| formula | symmetry | method | remark | mean atomic volume [A^3/atom] | experimental value |
|---|---|---|---|---|---|
| CO2-III | Cmce, #64 | rVV10 | doubtful: two programs disagree under rVV10 | 14.0 | CO2 (Pa-3): volume = 14.82 Å³/atom (150 K, diffraction) |